compound  space group  case  functional  remark  result  experiment
zinc blende aluminum phosphide  F-43m, #216  uniaxial strain ∥ [111]: +1%  RPBE  -  volume 21.2 Å³ per atom  -
B2 ruthenium monosilicide  -  -  r2SCAN  -  volume 12.4 Å³ per atom  -
titanium diantimonide  I4/mcm, #140  +0.5% biaxial strain parallel to (001)  PBEsol  doubtful  resistivity at 300 K 46.2 μΩ cm  -
rock salt barium oxide  Fm-3m, #225  -  HSE06  -  calculated smallest direct gap 3.319 eV  smallest direct gap = 3.98 eV (NaCl type, single crystal, 2 K, direct gap at X point)
rock-salt SrS  Fm-3m  +3% shear strain between [001] and [110]  PBEsol on HSE06 bands + spin-orbit coupling  -  electron mobility at 300 K (mean over directions) 55.84 cm²/(V s)  -
rock salt lead telluride  Fm-3m, #225  -  PBEsol  -  shear modulus (Hill average) 27.38 GPa; Young's modulus (Hill average) 68.31 GPa; elastic constant C11 126.5 GPa; elastic constant C12 4.37 GPa; elastic constant C44 14.93 GPa  shear modulus = 21.1 GPa (300 K, from measured sound speeds, ultrasonic pulse-echo), Young's modulus = 58 GPa, C11 = 107.95 GPa (single crystal, 303.2 K), C12 = 7 GPa (single crystal, 300 K), C44 = 13.2 GPa (single crystal)
MoZrC  I41md, #109  -  PET-OMat-S (machine-learned potential)  -  volume 14.8 Å³ per atom  -
CsCl-type AgLi  Pm-3m, #221  -  PBE  -  Poisson's ratio (Hill average) 0.351  -
NaKF2  P4/mmm, #123  -  PBE  -  energy of mixing from NaF and KF in the Fm-3m structure 77.05 meV/atom  -
rock salt tantalum carbide  Fm-3m, #225  pressurized to 15 GPa  r2SCAN  without LO-TO splitting  highest zone-center phonon frequency 586 cm⁻¹  -
Zn2STe  P-4m2, #115  -  Stillinger-Weber (force field)  -  volume 24.2 Å³ per atom  -
CdZnO2  P3m1  -  PET-OMAD-S (machine-learned potential)  -  shear modulus (Hill average) 25.69 GPa; Young's modulus (Hill average) 71.76 GPa; elastic constant C11 143.8 GPa; elastic constant C12 94.13 GPa; elastic constant C13 93.38 GPa; elastic constant C33 206.8 GPa  -
Hf2CSn MAX phase  P63/mmc  -  PET-OMat-S (machine-learned potential)  -  volume 17.5 Å³ per atom  -
Al2IrTi  I-4m2, #119  -  SevenNet-0 (machine-learned potential)  -  bulk modulus 171 GPa  -
hcp yttrium  -  +1% biaxial strain parallel to (0001)  r2SCAN  -  density of states within about 0.2 eV of the Fermi level 1.844 states/eV per atom; mean Fermi velocity 2.860 10⁵ m/s; Drude plasma energy (mean over directions) 3.894 eV; Drude plasma energy (in the basal plane) 3.184 eV; Drude plasma energy (along c) 5.021 eV; resistivity times mean free path, ρλ (mean over directions) 10.98 10⁻¹⁶ Ω m²  -
B2NP  P3m1, #156  uniaxial strain ∥ [1-100]: +1.6%  PET-OMAD-S (machine-learned potential)  -  volume 8.8 Å³ per atom  -
AlBN2  R3m, #160  -2% biaxial strain parallel to (11-20)  PBE0@PBE  -  calculated band gap 5.04 eV  -
B2 cesium iodide  -  -  PET-OMAD-S (machine-learned potential)  -  shear modulus (Hill average) 8.13 GPa; Young's modulus (Hill average) 19.92 GPa; elastic constant C11 25.15 GPa; elastic constant C12 5.59 GPa; elastic constant C44 7.18 GPa; highest zone-centre vibration of the computed cell 66.22 cm⁻¹  shear modulus = 7.3 GPa (CsCl type), Young's modulus = 18 GPa (cubic, polycrystal, 293 K), C11 = 24.5 GPa (single crystal, 293 K, ultrasonic), C12 = 6.61 GPa (CsCl type, single crystal, 298 K, adiabatic), C44 = 6.28 GPa (single crystal, 300 K)
Mo2SiP  P-6m2, #187  -  r2SCAN  without LO-TO splitting  highest zone-center phonon frequency 445 cm⁻¹  -
palladium  -  -1% biaxial strain parallel to (001)  r2SCAN  -  resistivity times mean free path, ρλ (in the basal plane) 4.325 10⁻¹⁶ Ω m²; resistivity times mean free path, ρλ (along c) 4.297 10⁻¹⁶ Ω m²; energy relative to the unstrained cell 1.169 meV/atom; mean in-plane stress, positive in tension -1.249 GPa  -
rhombohedral aluminum carbide  -  pressurized to 2 GPa  PBEsol  -  lattice constant a 3.326 Å; lattice constant c 24.88 Å; density 3.009 g/cm³; mean distance to the nearest neighbour 1.958 Å; shortest distance from C to its first shell of neighbours 1.913 Å; longest distance from C to its first shell of neighbours 2.161 Å  Al4C3 (D71, R-3m) at ambient pressure: density = 2.95 g/cm³; Al4C3 (D7_1 type, R-3m) at ambient pressure: a = 3.33, c = 24.98 Å
hcp Cd  P63/mmc  -1.5% biaxial strain in the (10-10) plane  PBE  -  volume 21.5 Å³ per atom  unstrained Cd (P63/mmc): volume = 21.59 Å³/atom (diffraction)
α-beryllium sulfate  -  -1% biaxial strain parallel to (001)  PBEsol  -  transverse speed of sound in a polycrystal 3.688 km/s; elastic Debye temperature 530.4 K  -
WVCS  R3m, #160  -  PBE  -  volume 12.4 Å³ per atom  -